HSE06 predicts that iridium replacing niobium in monoclinic AlNbO4 (Ir doping level: 16.7%) has a calculated widest band gap in the vicinity of the Fermi level of 2.185 eV, a calculated highest occupied to lowest unoccupied eigenvalue gap of 2.185 eV and a net magnetic moment of the simulation cell (spin only) of 2 Bohr magnetons.
HSE06 predicts that Bi2 O10 Se3 [C2/c] has a calculated widest band gap in the vicinity of the Fermi level of 4.878 eV and a calculated highest occupied to lowest unoccupied eigenvalue gap of 4.878 eV.
r2SCAN+rVV10 gives a neutral iodine-site vacancy in Br4 I2 Rb2 Te1 [I4/m] (36-atom supercell) a calculated widest band gap in the vicinity of the Fermi level of 0.800 eV and a calculated highest occupied to lowest unoccupied eigenvalue gap of 0.800 eV.
HSE06 predicts that a neutral sulfur-site vacancy (site 5 of 5) in S5 Se1 Te1 Zn7 [R3m] (42-atom supercell) has a calculated widest band gap in the vicinity of the Fermi level of 1.072 eV and a calculated highest occupied to lowest unoccupied eigenvalue gap of 1.072 eV.
HSE06 gives Ge substituting for In in Ag2In2SSe3 [C2] (1 in 8) a calculated widest band gap in the vicinity of the Fermi level of 0.695 eV and a calculated highest occupied to lowest unoccupied eigenvalue gap of 0.000 eV.
HSE06 predicts that a neutral magnesium-site vacancy (site 1 of 2) in magnesium cadmium telluride MgCd2Te3 [P3m1] (36-atom supercell) has a calculated widest band gap in the vicinity of the Fermi level of 1.622 eV and a calculated highest occupied to lowest unoccupied eigenvalue gap of 0.000 eV.
HSE06 gives the thallium indium bismuth bromide Tl2InBiBr6 [R3] a calculated widest band gap in the vicinity of the Fermi level of 2.138 eV and a calculated highest occupied to lowest unoccupied eigenvalue gap of 2.138 eV.
HSE06 gives Sr substituting for Mn in CsMnCl3 [Pm-3m] (1 in 8) a calculated widest band gap in the vicinity of the Fermi level of 5.039 eV, a calculated highest occupied to lowest unoccupied eigenvalue gap of 5.039 eV, a net magnetic moment of the simulation cell (spin only) of 5 Bohr magnetons and a highest spin magnetic moment among all atomic sites of 4.629 Bohr magnetons.
PBEsol gives chromium replacing lithium (site 1 of 2) in hexagonal LiO (sublattice concentration 1/36) (remark: doubtful) a calculated widest band gap in the vicinity of the Fermi level of 0.241 eV. As measured, undoped LiO (P63/mmc) has an optical gap of 3.0 eV (powder, 295 K, UV/Vis diffuse reflectance).
HSE06 predicts that arsenic replacing tellurium (next to 4 Hg) in cadmium mercury zinc telluride Cd2Hg2ZnTe5 [I-4m2] (As doping level: 10%) has a calculated widest band gap in the vicinity of the Fermi level of 0.645 eV and a calculated highest occupied to lowest unoccupied eigenvalue gap of 0.000 eV.
revPBE0 gives tellurium replacing sulfur (site 2 of 2) in B2 Cu2 S3 Se1 [C2] (sublattice concentration 1/12) a calculated widest band gap in the vicinity of the Fermi level of 3.177 eV and a calculated highest occupied to lowest unoccupied eigenvalue gap of 3.177 eV.
HSE06 gives sulfur replacing arsenic in As1 Au1 H1 La1 [P3m1] (sublattice concentration 1/8) a calculated widest band gap in the vicinity of the Fermi level of 0.739 eV and a calculated highest occupied to lowest unoccupied eigenvalue gap of 0.000 eV.
evGW@r2SCAN gives cadmium replacing zinc in Cu2 S1 Si1 Te3 Zn1 [Cm] (sublattice concentration 1/4) a calculated widest band gap in the vicinity of the Fermi level of 0.858 eV and a calculated highest occupied to lowest unoccupied eigenvalue gap of 0.858 eV.
HSE06 gives V substituting for Cd (site 1 of 2) in Mg2Cd3Te5 [Cm] (1 in 9) a calculated widest band gap in the vicinity of the Fermi level of 1.677 eV, a calculated highest occupied to lowest unoccupied eigenvalue gap of 1.677 eV, a net magnetic moment of the simulation cell (spin only) of 3 Bohr magnetons and a highest spin magnetic moment among all atomic sites of 2.733 Bohr magnetons. As measured, Cd0.6Mg0.4Te (alloy, F-43m) has a band gap of 2.35 eV (film, 5 K).
r2SCAN predicts that Na2Li2CaBi2 intermetallic [R-3m] has a calculated widest band gap in the vicinity of the Fermi level of 0.953 eV and a calculated highest occupied to lowest unoccupied eigenvalue gap of 0.953 eV.
HSE06 predicts that thallium replacing zinc (site 2 of 2) in zinc arsenide ZnAs2 [P21/c] (Tl doping level: 12.5%) has a calculated widest band gap in the vicinity of the Fermi level of 0.628 eV and a calculated highest occupied to lowest unoccupied eigenvalue gap of 0.000 eV. In experiments on undoped ZnAs2 (P21/c), the band gap is 1.05 eV (a direct gap, at an unstated temperature, from exciton absorption spectra).